In experiments on LaCoO3 (Pm-3m), the volume is 11.15 Å³/atom (diffraction). Calculations on LaCoO3 in R-3c with PET-MAD-S 1.6 (machine-learned potential) yield a volume of 11 Å³ per atom.
With WC+SOC, we obtain for A-type gadolinia a largest spin moment on one atom of 6.832 μB.